DFT results

ZrS$_3$ [P2$_1$/m, monoclinic]
functional: HSE06+D3
a: 5.123 angstrom
b: 3.620 angstrom
c-axis lattice parameter: 9.164 angstrom
ρ: 3.688 g cm⁻³
mean nearest-neighbour distance: 2.321 angstrom
conventional unit cell angle β: 96.80 degrees
measured: a = 5.111, b = 3.618, c = 8.973 Å (powder XRD at room temperature, on the paper's own axes), density 3.66 g/cm³ (monoclinic, 298 K)

Pt$_4$SnS$_7$Se$_3$ [P3m1, trigonal], at 1.5 GPa
functional: r2SCAN+D3(BJ)
a: 3.617 angstrom
c-axis lattice parameter: 25.48 angstrom
ρ: 7.825 g cm⁻³
mean nearest-neighbour distance: 2.450 angstrom
minimum first-shell coordination distance d$_{min}$ of Se: 2.475 angstrom
longest Se–neighbour distance in the first coordination sphere: 2.646 angstrom

Bi2Te3-type In2Te3 [R-3m], at 0.5 GPa
functional: r2SCAN+D3(BJ)
a: 4.257 angstrom
c-axis lattice parameter: 29.05 angstrom
ρ: 6.693 g cm⁻³
mean nearest-neighbour distance: 2.926 angstrom
minimum first-shell coordination distance d$_{min}$ of In: 2.874 angstrom
longest In–neighbour distance in the first coordination sphere: 3.132 angstrom
measured: In2Te3 (tetradymite type, R-3m): a = 4.27, c = 29.65 Å (high-pressure phase); In2Te3 (β, sphalerite, F-43m) at ambient pressure: density 5.73 g/cm³

C$_5$H$_8$F$_4$N$_2$O [C2/c, monoclinic], -0.75% biaxial strain in the (001) plane
functional: r2SCAN+D3(BJ)
a: 10.05 angstrom
b: 10.45 angstrom
c-axis lattice parameter: 6.834 angstrom
ρ: 1.814 g cm⁻³
mean nearest-neighbour distance: 1.228 angstrom
minimum first-shell coordination distance d$_{min}$ of N: 1.410 angstrom
measured: C5H8F4N2O (C2/c): a = 10.33, b = 10.607, c = 6.864 Å (93 K, on the paper's own axes)

Eu$_2$H$_3$Cl [P$\bar{3}$m1, trigonal]
functional: GGA-PBEsol
a: 3.937 angstrom
c-axis lattice parameter: 6.555 angstrom
ρ: 6.460 g cm⁻³
mean nearest-neighbour distance: 2.444 angstrom
minimum first-shell coordination distance d$_{min}$ of Cl: 2.986 angstrom
longest Cl–neighbour distance in the first coordination sphere: 3.278 angstrom

TaNb4As5 [R-3m], at 6 GPa
functional: r2SCAN meta-GGA
a: 3.692 angstrom
c-axis lattice parameter: 44.53 angstrom
ρ: 8.787 g cm⁻³
mean nearest-neighbour distance: 2.587 angstrom
average of the 6 shortest interatomic distances from the As site: 2.598 angstrom

CClF$_3$ [Cmc2$_1$, orthorhombic]
functional: HSE06+D3
remark: doubtful: two programs disagree under rVV10
a: 7.277 angstrom
b: 9.699 angstrom
c-axis lattice parameter: 4.783 angstrom
minimum first-shell coordination distance d$_{min}$ of C: 1.333 angstrom
longest C–neighbour distance in the first coordination sphere: 1.334 angstrom

B$_2$Cl$_3$I$_3$ [P$\bar{6}$, hexagonal], at 1.5 GPa
functional: HSE06+D3
a: 6.663 angstrom
c-axis lattice parameter: 6.492 angstrom
ρ: 3.384 g cm⁻³
mean nearest-neighbour distance: 1.915 angstrom
minimum first-shell coordination distance d$_{min}$ of Cl: 1.733 angstrom
longest Cl–neighbour distance in the first coordination sphere: 1.733 angstrom

Mg4NiPtS8 [C2/m], +0.8% uniaxial strain along [100]
functional: r2SCAN meta-GGA
a: 12.78 angstrom
b: 7.083 angstrom
c-axis lattice parameter: 7.294 angstrom
ρ: 3.711 g cm⁻³
mean nearest-neighbour distance: 2.374 angstrom
minimum first-shell coordination distance d$_{min}$ of S: 2.298 angstrom

AlInSc$_3$N$_5$ [R3m, rhombohedral]
functional: r2SCAN meta-GGA
a: 3.162 angstrom
c-axis lattice parameter: 38.36 angstrom
ρ: 5.199 g cm⁻³
mean nearest-neighbour distance: 2.210 angstrom
minimum first-shell coordination distance d$_{min}$ of In: 2.292 angstrom
longest In–neighbour distance in the first coordination sphere: 2.293 angstrom

Sn2Pt3SSe9 [Cm]
functional: HSE06+D3
a: 22.43 angstrom
b: 3.729 angstrom
c-axis lattice parameter: 8.689 angstrom
ρ: 7.484 g cm⁻³
mean nearest-neighbour distance: 2.501 angstrom
conventional unit cell angle β: 107.1 degrees

Cu$_3$Ni$_2$Co$_2$ [Imm2, orthorhombic], -1.5% uniaxial strain along [001]
functional: r2SCAN meta-GGA
a: 2.468 angstrom
b: 3.681 angstrom
c-axis lattice parameter: 16.90 angstrom
ρ: 9.215 g cm⁻³
mean nearest-neighbour distance: 2.407 angstrom
minimum first-shell coordination distance d$_{min}$ of Cu: 2.391 angstrom

TaPt2S3Se3 [Cm], +2.4% biaxial strain in the (100) plane
functional: r2SCAN+D3(BJ)
a: 12.70 angstrom
b: 3.638 angstrom
c-axis lattice parameter: 8.583 angstrom
ρ: 7.928 g cm⁻³
mean nearest-neighbour distance: 2.424 angstrom
minimum first-shell coordination distance d$_{min}$ of Ta: 2.329 angstrom

Ga$_6$As$_3$P$_2$Sb [Cm, monoclinic], +3% uniaxial strain along [001]
functional: r2SCAN meta-GGA
a: 6.967 angstrom
b: 11.94 angstrom
c-axis lattice parameter: 7.217 angstrom
ρ: 4.879 g cm⁻³
mean nearest-neighbour distance: 2.438 angstrom
minimum first-shell coordination distance d$_{min}$ of As: 2.380 angstrom

GaInAsSb [P3m1, trigonal]
functional: GGA-PBEsol
a: 4.297 angstrom
c-axis lattice parameter: 7.085 angstrom
ρ: 5.587 g cm⁻³
mean nearest-neighbour distance: 2.552 angstrom

Ga$_6$InAs$_7$ [R3m, rhombohedral]
functional: HSE06 hybrid DFT
a: 4.053 angstrom
c-axis lattice parameter: 69.64 angstrom
ρ: 5.318 g cm⁻³
mean nearest-neighbour distance: 2.465 angstrom

MoV$_3$Nb$_2$ [R$\bar{3}$m, rhombohedral]
functional: r2SCAN meta-GGA
a: 5.123 angstrom
c-axis lattice parameter: 12.35 angstrom
ρ: 7.713 g cm⁻³
mean nearest-neighbour distance: 2.681 angstrom
minimum first-shell coordination distance d$_{min}$ of Nb: 2.974 angstrom
longest Nb–neighbour distance in the first coordination sphere: 3.137 angstrom

In$_3$BN$_2$P$_2$ [P3m1, trigonal], at 3 GPa
functional: r2SCAN meta-GGA
a: 3.552 angstrom
c-axis lattice parameter: 12.16 angstrom
ρ: 5.564 g cm⁻³
mean nearest-neighbour distance: 2.032 angstrom
minimum first-shell coordination distance d$_{min}$ of B: 1.536 angstrom
longest B–neighbour distance in the first coordination sphere: 1.536 angstrom

FeNi2Te4 [C2/m], +1% biaxial strain in the (100) plane
functional: GGA-PBEsol
a: 12.19 angstrom
b: 3.908 angstrom
c-axis lattice parameter: 6.657 angstrom
ρ: 8.374 g cm⁻³
mean nearest-neighbour distance: 2.559 angstrom
minimum first-shell coordination distance d$_{min}$ of Ni: 2.551 angstrom

HfPb$_2$O$_4$ [I4/mmm, tetragonal], at 12 GPa
functional: HSE06 hybrid DFT
a: 4.002 angstrom
c-axis lattice parameter: 12.51 angstrom
ρ: 10.89 g cm⁻³
mean nearest-neighbour distance: 2.104 angstrom
average of the 6 shortest interatomic distances from the Hf site: 2.025 angstrom

SnIrHfLi [F$\bar{4}$3m, cubic]
functional: GGA-PBEsol
a: 6.386 angstrom
ρ: 12.66 g cm⁻³
mean nearest-neighbour distance: 2.765 angstrom

AlBN$_2$ [P2$_1$/m, monoclinic]
functional: r2SCAN+D3(BJ)
a: 4.271 angstrom
b: 2.455 angstrom
c-axis lattice parameter: 8.507 angstrom
ρ: 2.473 g cm⁻³
mean nearest-neighbour distance: 1.578 angstrom
conventional unit cell angle β: 97.81 degrees

Ti4AlN3 [P63/mmc]
functional: r2SCAN meta-GGA
a: 2.981 angstrom
c-axis lattice parameter: 23.39 angstrom
ρ: 4.805 g cm⁻³
mean nearest-neighbour distance: 2.179 angstrom
minimum first-shell coordination distance d$_{min}$ of Al: 2.823 angstrom
longest Al–neighbour distance in the first coordination sphere: 2.981 angstrom
measured: a = 2.99, c = 23.37 Å, density 4.76 g/cm³ (hexagonal, calculated from lattice parameters)

3R-MoSe$_2$, +1% uniaxial strain along [0001]
functional: HSE06+D3
a: 3.264 angstrom
c-axis lattice parameter: 19.82 angstrom
ρ: 6.916 g cm⁻³
mean nearest-neighbour distance: 2.506 angstrom
minimum first-shell coordination distance d$_{min}$ of Se: 2.506 angstrom
longest Se–neighbour distance in the first coordination sphere: 2.507 angstrom
measured: unstrained MoSe2 (2H, P63/mmc): density 6.9 g/cm³; unstrained MoSe2 (3-layer polytype, R3m): a = 3.292, c = 19.392 Å (powder)

Ca7Bi3O2 [I4/mmm], +1.6% biaxial strain in the (001) plane
functional: r2SCAN meta-GGA
a: 4.806 angstrom
c-axis lattice parameter: 26.37 angstrom
ρ: 5.122 g cm⁻³
mean nearest-neighbour distance: 2.689 angstrom
minimum first-shell coordination distance d$_{min}$ of Bi: 3.232 angstrom
longest Bi–neighbour distance in the first coordination sphere: 3.447 angstrom

Ga$_5$InB$_2$P$_8$ [R3m, rhombohedral], -0.8% uniaxial strain along [0001]
functional: r2SCAN meta-GGA
a: 3.747 angstrom
c-axis lattice parameter: 73.57 angstrom
ρ: 4.081 g cm⁻³
mean nearest-neighbour distance: 2.222 angstrom
minimum first-shell coordination distance d$_{min}$ of B: 1.948 angstrom
longest B–neighbour distance in the first coordination sphere: 1.949 angstrom

K2SrCd2Te4 [C2/m], -2.4% biaxial strain in the (010) plane
functional: HSE06 hybrid DFT
a: 17.17 angstrom
b: 4.683 angstrom
c-axis lattice parameter: 8.522 angstrom
ρ: 4.653 g cm⁻³
mean nearest-neighbour distance: 3.048 angstrom
minimum first-shell coordination distance d$_{min}$ of Te: 2.760 angstrom

Sb3AsS3 [R-3m], +1.5% biaxial strain in the (0001) plane
functional: r2SCAN+D3(BJ)
a: 3.977 angstrom
c-axis lattice parameter: 77.24 angstrom
ρ: 5.051 g cm⁻³
mean nearest-neighbour distance: 2.714 angstrom
minimum first-shell coordination distance d$_{min}$ of Sb: 2.670 angstrom
longest Sb–neighbour distance in the first coordination sphere: 2.902 angstrom

C$_{22}$H$_4$F$_8$O$_2$ [P$\bar{1}$, triclinic], at 2 GPa
functional: r2SCAN+D3(BJ)
a: 4.840 angstrom
b: 5.094 angstrom
c-axis lattice parameter: 14.27 angstrom
ρ: 2.185 g cm⁻³
mean nearest-neighbour distance: 1.276 angstrom
minimum first-shell coordination distance d$_{min}$ of H: 1.077 angstrom
measured: C22H4F8O2 (P-1): a = 4.894, b = 5.627, c = 14.684 Å (single crystal, 296 K, single-crystal X-ray diffraction, on the paper's own axes)

Ga$_3$PdPt$_2$YCa$_2$ [Amm2, orthorhombic], at 3 GPa
functional: r2SCAN meta-GGA
a: 3.882 angstrom
b: 12.40 angstrom
c-axis lattice parameter: 7.153 angstrom
ρ: 8.440 g cm⁻³
mean nearest-neighbour distance: 2.742 angstrom
average of the 15 shortest interatomic distances from the Y site: 3.238 angstrom

Ga$_3$ZnTi$_2$ [Cmmm, orthorhombic]
functional: r2SCAN meta-GGA
a: 3.793 angstrom
b: 12.10 angstrom
c-axis lattice parameter: 3.968 angstrom
ρ: 6.755 g cm⁻³
mean nearest-neighbour distance: 2.689 angstrom
minimum first-shell coordination distance d$_{min}$ of Ti: 2.692 angstrom

Ga$_3$Co$_4$V [Cmcm, orthorhombic], at 5 GPa
functional: GGA-PBEsol
a: 5.590 angstrom
b: 11.37 angstrom
c-axis lattice parameter: 5.653 angstrom
ρ: 9.171 g cm⁻³
mean nearest-neighbour distance: 2.425 angstrom
minimum first-shell coordination distance d$_{min}$ of V: 2.419 angstrom